Calculated properties

RhAsSe (P213)
functional: r2SCAN+rVV10 with the gap of HSE06, with independent particles
extinction coefficient k of the film at 365 nm: 2.97
n_film(365 nm): 3.96

ScZr4C4O (I4/m), spin-orbit: if heavy
functional: r2SCAN
minimum over directions of the phonon-limited resistivity ρ at 300 K (r2SCAN, with SOC correction if any): 14.50 micro-ohm cm
resistivity anisotropy ρ_max/ρ_min (r2SCAN, with any spin-orbit correction): 1.43
phonon-limited resistivity at 77 K from the Ziman formula (r2SCAN, including any spin-orbit correction): 0.99 micro-ohm cm
phonon-limited temperature coefficient of resistivity α (300 K): 0.506 % per K
electron transport relaxation time τtr at 300 K (Drude model, r2SCAN, incl. any SOC correction): 17.0 fs
ωp (r2SCAN + SOC correction, if any): 3.99 eV

Cr3VO6 (R-3)
functional: r2SCAN+U+rVV10
calculated band-gap energy: 1.18 eV

ZnFe2 (Immm)
functional: r2SCAN
V/N: 12.3 A^3/atom

MgSb2 (Immm), (001)-oriented surface
functional: r2SCAN+rVV10
specific surface energy: 0.48 J/m2

TaHfAgSrO6 (P21)
functional: r2SCAN
formation energy: -2.98 eV per atom

Cu4AgYO8 (I-4)
functional: HSE06
calculated min. direct gap: 1.26 eV

Cs6Si43H6 (R32)
functional: r2SCAN
V/N: 20.8 A^3/atom

Sn2GeTe3 (P3m1)
functional: r2SCAN+rVV10
formation energy: -0.19 eV per atom

BiMg3Sb5 (R3m)
functional: r2SCAN+rVV10
V/N: 31.1 A^3/atom

VZnLiO4 (R-3)
functional: r2SCAN+U
mass density: 3.42 g/cm^3
measured: VZnLiO4 (spinel, Fd-3m): density = 4.34 g/cm³ (high-pressure spinel form, X-ray density)

In2TeO5 (P-1)
functional: r2SCAN+rVV10
modulus of elasticity in shear: 41 GPa
E: 108 GPa

Mo11Si5 (I422)
functional: r2SCAN
V/N: 14.7 A^3/atom

NbSbO5 (C2), temperature: 300
functional: Boltzmann equation in PET-MAD, on a structure that the potential relaxed and DFT didn't
average phonon thermal conductivity at 300 K from Boltzmann transport with an ML potential: 10.67 W m⁻¹ K⁻¹
phonon thermal conductivity in the direction of highest conductivity at 300 K from Boltzmann transport calculations with an ML potential: 12.62 W m⁻¹ K⁻¹
lowest directional lattice thermal conductivity at 300 K from the Boltzmann transport equation with a machine-learning interatomic potential: 8.33 W m⁻¹ K⁻¹
max/min LTC anisotropy at 300 K (MLIP-BTE): 1.52
mean phonon thermal conductivity κph at 300 K for isotopically pure material (Boltzmann transport, machine-learned force field): 10.69 W m⁻¹ K⁻¹
MLIP-BTE average phonon linewidth normalized by frequency at 300 K: 1.30 %

Al2Zr3SiC5 (P63mc)
functional: r2SCAN+rVV10
V/N: 12.1 A^3/atom

HgBeTe2 (Pna21)
functional: HSE06
calculated min. direct gap: 1.89 eV
calculated band gap with SOC: 1.56 eV

Na2TaNbO4 (P-6m2)
functional: HSE06
calculated min. direct gap: 2.12 eV

Mn3Ag4O8 (P41212), temperature: 300
functional: Boltzmann equation in r2SCAN+U
remark: without scattering by spins
average lattice thermal conductivity at 300 K (r2SCAN+U): 0.88 W m⁻¹ K⁻¹
lowest directional κL at 300 K (r2SCAN+U, phonon BTE): 0.84 W m⁻¹ K⁻¹
r2SCAN+U Boltzmann-transport phonon thermal conductivity anisotropy factor (highest/lowest direction) at T = 300 K: 1.07

Cs2I4O11 (P21), temperature: 300
functional: Boltzmann equation in the hybrid HSE06
HSE06 lattice thermal conductivity κ_lat at 300 K, averaged over x, y and z: 0.56 W m⁻¹ K⁻¹
HSE06-BTE phonon thermal conductivity at 300 K, minimised over all directions: 0.44 W m⁻¹ K⁻¹
ratio of maximum to minimum directional lattice thermal conductivity at 300 K from the Boltzmann transport equation with HSE06: 1.66
mean ratio of phonon linewidth to phonon frequency at 300 K from the Boltzmann equation with HSE06 force constants: 6.02 %
relative coherence contribution to the lattice thermal conductivity at 300 K (BTE, HSE06): 45.66 %

Bi4Hf3CsAs (P6/mmm)
functional: r2SCAN
net magnetization: 0.00 μB per atom

LaIrB (P21/c)
functional: PBEsol
modulus of elasticity in shear: 34 GPa
E: 92 GPa

GaN (P63mc)
functional: r2SCAN
V/N: 16.9 A^3/atom

CuCoTi2 (Fm-3m)
functional: r2SCAN
formation energy: -0.22 eV per atom

Cs3TaSb8 (C2)
functional: r2SCAN+rVV10
V/N: 45.2 A^3/atom

ordered Cs0.75Rb1.25SHI (R3m)
functional: HSE06
calculated band-gap energy: 4.60 eV

InAs (Pbca), temperature: 300, grain: 50
functional: Boltzmann equation in PET-MAD, on a structure that the potential relaxed and DFT didn't
MLIP-BTE fraction of phonon thermal conductivity arising from intermode tunneling at 300 K: 1.57 %
4-phonon scattering normalised by total scattering for heat-transporting modes at 300 K (phonon Boltzmann equation, MLFF): 12.8 %
phonon mean-free-path at a normalised accumulated thermal conductivity of 0.5 at 300 K (Peierls–Boltzmann equation, ML interatomic potential): 121.0 nm
lattice thermal conductivity κa at 300 K (Boltzmann transport, ML potential): 6.65 W m⁻¹ K⁻¹
MLIP-based phonon thermal conductivity in the b direction at 300 K from Boltzmann transport theory: 8.30 W m⁻¹ K⁻¹
phonon thermal conductivity along the c axis at 300 K from the BTE with an ML potential: 6.55 W m⁻¹ K⁻¹
measured: InAs (F-43m): thermal conductivity = 30 W/(m K) (300 K); InAs (zincblende, F-43m): thermal conductivity = 0.27 W/(cm K), or 27 W/(m K)

Cd3Se2S (Cc)
functional: HSE06
calculated band-gap energy: 1.69 eV

Ti5VBe2B10 (Amm2), spin-orbit: if heavy
functional: r2SCAN
electrical resistivity of a square nanowire 8 nm wide at 300 K (r2SCAN, with any SOC correction): 30.6 micro-ohm cm

CaPt3O7 (R-3)
functional: r2SCAN
calculated band-gap energy: 1.59 eV

Be2SiO4 (Pmn21)
functional: r2SCAN
fully quasi-harmonic mean linear thermal expansivity at T = 300 K computed with r2SCAN: 4.9 ×10⁻⁶ K⁻¹
fraction of the positive contribution to thermal expansion canceled by modes with negative Grüneisen parameters at 300 K (r2SCAN): 0.00 %
phonon thermal conductivity divided by linear expansion coefficient at 300 K from r2SCAN: 14.50 MW/m
measured: Be2SiO4 (phenacite, R-3): linear thermal expansion coefficient = 6.39 10⁻⁶/K

Suzuki phase MgLi6Br8, (110)-oriented surface
functional: r2SCAN
specific surface energy: 0.26 J/m2

ordered Sr0.5Ca0.5SnO3 (Pmmn)
functional: MPB, on r2SCAN with the gap of HSE06
min. wavelength for anomalous dispersion (negative β2) in a waveguide: 605 nm